Computed values

Cs3K2AuSb2 (space group R-3m) by GGA-PBEsol => calculated bandgap energy 1.1 eV
AuAg (space group P4/nmm) by GGA-PBEsol => density of electronic states g(E) within roughly 0.2 eV on either side of the Fermi level 0.297 states/eV per atom, ⟨v_F⟩ 11.31 10⁵ m/s, direction-averaged Drude plasma frequency 8.593 eV, ab-plane unscreened plasma frequency 8.765 eV, unscreened plasma frequency along c 8.238 eV, ρ_0λ averaged over transport directions 8.867 10⁻¹⁶ Ω m²; vs lab value: Au0.5Ag0.5 (alloy, Fm-3m): plasma energy = 9.02 eV (film, Drude term of a Drude plus two-critical-point model)
ordered Hf0.5Zr0.5CoAs (space group P-4m2, No. 115) by r²SCAN => lowest zone-center optical phonon frequency (negative if imaginary) 123.1 cm⁻¹
PrMn2Si2 (space group I4/mmm, No. 139) by MS1 => total magnetic moment per atom 1.2 μ_B/atom
Li2BaBiP (space group I4mm, No. 107) by PET-MAD-S 1.6 (machine-learned potential) => Voigt–Reuss–Hill shear modulus 30.73 GPa, Young's modulus (Voigt–Reuss–Hill average) 71.79 GPa, elastic tensor component C11 83.55 GPa, elastic tensor component C12 13.95 GPa, elastic tensor component C13 18.04 GPa, elastic tensor component C33 59.80 GPa
ZrVSi (space group P4/nmm, No. 129), same cell size and shape as NbVSi by HSE => calculated bandgap energy 0.0 eV
VPd3Se4 (space group P-43m, No. 215) by GGA-PBEsol => heat of formation -0.4 eV per atom
SnPb2CGe2 (space group I-4m2, No. 119) by optB88-vdW => density of electronic states g(E) within roughly 0.2 eV on either side of the Fermi level 0.324 states/eV per atom
ordered In0.2Ga0.4Al0.4N (space group R3m, No. 160) by SevenNet-l3i5 (machine-learned potential) => bulk modulus K 162 GPa
LaIrNi (space group P-6m2, No. 187) by HSE => calculated bandgap energy 0.0 eV
TaTiRh4Al6 (space group I4/mmm, No. 139) by HSE => heat of formation -1.0 eV per atom
LaZn3Si (space group Fmm2, No. 42) by AM05 => density of electronic states g(E) within roughly 0.4 eV on either side of the Fermi level 0.299 states/eV per atom
molybdenum mononitride (space group Pnma, No. 62) by PBEsol+DMFT => largest screened d-shell local moment in the paramagnetic phase 0.077 μ_B, instantaneous d-shell moment (maximum over sites) 1.653 μ_B, mass enhancement m*/m 1.120
KAg2RhF6 (space group R-3, No. 148), same cell size and shape as RbAg2RhF6 by sX-LDA => calculated bandgap energy 4.1 eV
ZrSe (space group P4/nmm) by HSE12 => calculated bandgap energy 0.0 eV
ordered Mg0.5Zn0.5SnSe1.5Te0.5 (space group Cm, No. 8) by HSE => calculated bandgap energy 1.3 eV